First-principles data

At the LDA level, Sc₂GaAl₂N₅ (#166) shows a theoretical bandgap energy of 0.53 eV.

At the optB86b-vdW level, HfNiSi (F-43m) (+2.25% uniaxial strain along [001], other dimensions held) shows a lowest Γ-point phonon frequency excluding acoustic modes (imaginary reported as negative) of 228.7 cm-1.

According to revPBE, TiTaRu₂ (#225) has a lowest Γ-point phonon frequency excluding acoustic modes (imaginary reported as negative) of 160.4 cm-1.

According to PBEsol, TaSF₂ (#123) (biaxially strained by -1% in the (001) plane) has a near-Fermi-level density of states (DOS, window half-width ≈ 0.2 eV) of 0.423 states/eV per atom, an average Fermi velocity of 5.383 10⁵ m/s, a strain-induced change in total energy of 3.938 meV per atom and an average in-plane stress (tensile positive) of -3.148 GPa.

At the GFN1-xTB (tight binding) level, GeSn3 (P-4m2) shows a G_VRH of 19.10 GPa, a Young's modulus E in the Hill approximation of 51.98 GPa, a C11 of 91.22 GPa, a C12 of 43.55 GPa, a C13 of 53.24 GPa and a C33 of 77.82 GPa.

As measured, CaCl2 (phase not stated) has a refractive index of 1.52 (orthorhombic). At the AM05 level, calcium dichloride (CaCl₂) (#225) shows a lowest Γ-point phonon frequency excluding acoustic modes (imaginary reported as negative) of 147.0 cm-1, a mean electronic dielectric constant ε_∞ of 3.156, a polarization-averaged long-wavelength refractive index of 1.776 and an optical birefringence (extraordinary minus ordinary) of 0.000.

Measurements on MnO2 (phase not stated) find a band gap of 0.25 eV. At the HSE06 level, MnO2 (Fm-3m) shows a theoretical bandgap energy of 0.00 eV.

According to PBE, ScGaAl₂N₄ (#6) (biaxially strained by -0.8% in the (001) plane) has a static dielectric constant ε_0 of 10.6.

When BaFeO3 (R3m) is measured, the volume is 13.08 Å³/atom (293 K, diffraction). According to PBE, cubic BaFeO₃ (ferromagnetically ordered) has a volume per atom of 12.4 Å³ per atom.

According to GW (G0W0@PBE), cubic perovskite yttrium monoaluminate (#221) has a theoretical bandgap energy of 4.56 eV.

According to PBEsol, wurtzite aluminium nitride (#186) (uniaxial strain ε = +2% along [0001]) has a reciprocal of the direction-averaged inverse hole effective mass of 0.734 m_e, a strain-induced change in total energy of 4.136 meV per atom and a uniaxial stress (+ tensile, − compressive) of 6.495 GPa.

According to r2SCAN+D3(BJ), ordered Sn₀.₅Ge₀.₅Se₂ (#164) has a lattice constant a of 3.712 Å, a lattice constant c of 12.35 Å, a crystal density of 5.716 g/cm3 and an average nearest-neighbor distance ⟨d_NN⟩ of 2.638 Å.

According to PBEsol, RbCaI₃ (#62) has a volume per atom of 40.4 Å³ per atom.

According to PBE, ZrNbO₄ (#123) has a crystal density of 6.366 g/cm3, an average nearest-neighbor distance ⟨d_NN⟩ of 2.181 Å, a lattice constant a of 3.588 Å, a lattice constant c of 5.028 Å and an avg. NN distance at the Nb site (8 neighbors) of 2.175 Å.

According to PBE+D3(BJ), AgLiS (#63) (biaxially strained by +1% in the (010) plane) has a volume per atom of 17.8 Å³ per atom.

According to PET-OMat-S+D3(BJ) (machine-learned potential), Ga₄N₃P (#187) has a ΔH_f of 0.31 eV atom⁻¹.

According to optB88-vdW, Mo₃VSe₈ (#25) has a volume per atom of 21.3 Å³ per atom.

At the PBEsol level, K₂MgZnH₆ (#225) shows a ΔH_f of -0.19 eV atom⁻¹.

At the PBEsol level, GeHf₂O₆ (#21) (at 0.5 gigapascals) shows a theoretical lowest direct bandgap of 4.583 eV.

At the PBE level, HfZrPdP (P21/m) shows a crystal density of 9.362 g/cm3, an average nearest-neighbor distance ⟨d_NN⟩ of 2.590 Å, a lattice constant a of 5.441 Å, a lattice parameter b of 3.710 Å, a lattice constant c of 7.630 Å and a β angle of the conventional unit cell of 110.3 deg.

According to r²SCAN, FeCoO₃ (#148) has a theoretical bandgap energy of 0.00 eV.

At the PBEsol level, α-BiBO (uniaxial strain ε = -0.8% along [001]) shows a mean lateral strain ε_lat of -0.045 %.

At the MACE-MPA-0 (machine-learned potential) level, MgNiO₂ (#166) (under biaxial strain of +2.4% in the (0001) plane, other dimensions fixed) shows a strain-induced change in total energy of 14.62 meV per atom and an average in-plane stress (tensile positive) of 9.694 GPa.

At the r²SCAN level, GeSn2N4 (P21/m) (+2% uniaxial strain along [001]) (remark: doubtful) shows a reciprocal of the direction-averaged inverse hole effective mass of 3.743 m_e.